First-principles data

Q: What does r2SCAN meta-GGA give for Ca4MnO6 [No. 167]?
A: The magnetic moment is 0.00 μ_B/atom.

Experiment gives unstrained GaN (zincblende, F-43m) an electron mass of 0.15 m_e (band edge).
Q: What does DFT-LDA give for zinc-blende gallium mononitride [No. 216] (+3% equibiaxial strain in (110), other strain components zero)?
A: The average electron effective mass is 0.13 m0.

Q: What does r2SCAN meta-GGA give for TiW [No. 221] (-1.2% strain applied along the [111] axis)?
A: The density of electronic states g(E) within roughly 0.2 eV on either side of the Fermi level is 1.598 states/eV per atom, the average band velocity magnitude at EF is 4.638 10⁵ m/s, the strain energy is 1.186 meV/atom and the axial stress under uniaxial loading (tensile positive) is -1.761 GPa.

Task: estimate the DFT-LDA result for Au2Ag [No. 194] (using the Au2In cell parameters).
Answer: density of electronic states g(E) within roughly 0.2 eV on either side of the Fermi level 0.276 states/eV per atom

Task: estimate the GGA-PBEsol result for CsGeI2Br [No. 47] (+2% equibiaxial strain in (001), other strain components zero) (remark: without LO-TO splitting).
Answer: highest optical phonon frequency at Γ 138 cm⁻¹

Task: estimate the GGA-PBE result for Pb6OTe5 [No. 12] (biaxially strained by +1.2% in the (001) plane).
Answer: unit-cell edge length a 23.79 Å, b-axis lattice constant 4.609 Å, unit-cell edge length c 7.771 Å, D_calc 7.788 g/cc, mean NN distance 2.928 Å and shortest bond length from O to its first coordination sphere 2.257 Å

Q: What does r2SCAN meta-GGA give for LuSnPBr [No. 160]?
A: The density of electronic states g(E) within roughly 0.2 eV on either side of the Fermi level is 0.523 states/eV per atom and the average band velocity magnitude at EF is 2.595 10⁵ m/s.

Task: estimate the LDA+U result for Hf3TiO8 [No. 21] (biaxially strained by +2% in the (001) plane).
Answer: average electron effective mass 0.94 m0

Q: What does r2SCAN meta-GGA give for LaBiAl2O6 [No. 121] (+0.75% strain applied along the [100] axis)?
A: The strain energy is 0.520 meV/atom and the axial stress under uniaxial loading (tensile positive) is 2.305 GPa.

Experiment gives unstrained KO3Cl (P21/m) a band gap of 8.0 eV (reflection and photoemission yield spectra).
Q: What does HSE06@PBE give for KO3Cl [No. 62] (shear strain of +6.75% between the [001] and [100] directions) (remark: doubtful: the step to a band edge, which was taken from another method's bands, may not hold here)?
A: The calculated VBM–CBM gap is 7.38 eV.

Q: What does GGA-PBEsol give for Sc2InN3 [P-3m1]?
A: The hole effective mass mh* harmonically averaged over directions is 0.407 m0.

In the lab, AlN (wurtzite, P63mc) shows a band gap of 6.2 eV (300 K, direct).
Task: estimate the GW (G0W0@PBE) result for aluminium nitride [No. 194].
Answer: calculated VBM–CBM gap 6.07 eV

Measurements on Cd (P63/mmc) find a Poisson's ratio of 0.3 (hexagonal, polycrystal).
Q: What does GGA-PBEsol give for hcp elemental cadmium (remark: doubtful)?
A: The average band velocity magnitude at EF is 14.20 10⁵ m/s and the Poisson's ratio (Voigt–Reuss–Hill average) is 0.335.

Task: estimate the GGA-PBEsol result for CdZnO2 [No. 160] (biaxially strained by +2% in the (0001) plane).
Answer: V/N 14.0 Å³/atom

Task: estimate the GGA-PBEsol result for an isolated sheet of Bi2OSe2.
Answer: E_vac − E_VBM 5.35 eV

Q: What does GGA-PBE give for NbMo [No. 65] (shear strain of +3.6% between the [010] and [001] directions)?
A: The calculated VBM–CBM gap is 0.00 eV.

Q: What does rev-vdW-DF2 give for Al2B4N3As3 [No. 156] (using the Al2B4N3P3 cell parameters)?
A: The mean NN distance is 1.903 Å and the average first-shell bond length around the As site is 2.755 Å.

Task: estimate the GGA-PBE result for FeB-type titanium monoboride.
Answer: density of electronic states g(E) within roughly 0.2 eV on either side of the Fermi level 0.495 states/eV per atom

Q: What does GLLB-SC give for tetragonal PbTiO3 [P4mm]?
A: The calculated VBM–CBM gap is 3.42 eV.

Q: What does vdW-DF-cx give for InGaS2 [No. 187]?
A: The hole effective mass mh* harmonically averaged over directions is 0.349 m0.

As measured, Al0.5In0.5N (alloy, wurtzite, P63mc) has an optical gap of 2.56 eV (film, sputtered on sapphire, degenerate n-type 10^20-10^21 cm-3, Burstein-Moss shifted).
Q: What does HSE06@PBE give for InAlN2 [No. 31]?
A: The calculated VBM–CBM gap is 2.17 eV.

Q: What does GGA-PBEsol give for ScZrCo4 [No. 216]?
A: The unit-cell edge length a is 6.766 Å, the D_calc is 7.976 g/cc and the mean NN distance is 2.524 Å.

Q: What does GGA-PBE give for TiFe2Pd [No. 99]?
A: The density of electronic states g(E) within roughly 0.2 eV on either side of the Fermi level is 0.813 states/eV per atom, the average band velocity magnitude at EF is 2.500 10⁵ m/s, the spin polarisation of the electronic states near the Fermi level is -58.41 % and the largest local magnetic moment (spin contribution) is 2.860 μB.

Task: estimate the GGA-PBE result for LiBiSn2O6 [P4/mmm].
Answer: average electron effective mass 0.35 m0